rock-salt zinc monoxide
functional: PBEsol+D3(BJ)
compression modulus: 200 GPa
expt.: bulk modulus = 191 GPa (powder, 300 K, X-ray P-V-T Birch-Murnaghan fit)

MoNbAs2 in Imm2, 1/1 superlattice
functional: DFT-HSE06
compression modulus: 198 GPa

Cu4Ge2TeSSe4 in Cm, 1/1 superlattice
functional: PET-OMat-S (machine-learned potential)
compression modulus: 59 GPa

Ru3V2Ge2 in R3m
functional: PET-OMat-S (machine-learned potential)
compression modulus: 208 GPa

LiNi3 in Pm-3m
functional: MACE-MPA-0 (machine-learned potential)
compression modulus: 131 GPa

MoNbAs4 in P2/m, 1/1 superlattice
functional: MACE-MPA-0 (machine-learned potential)
compression modulus: 153 GPa

CoFeMn10 in Cmmm, 1/1 superlattice
functional: MEAM (force field)
compression modulus: 144 GPa

TiWTa2 in P4/mmm
functional: DFT-PBEsol
compression modulus: 193 GPa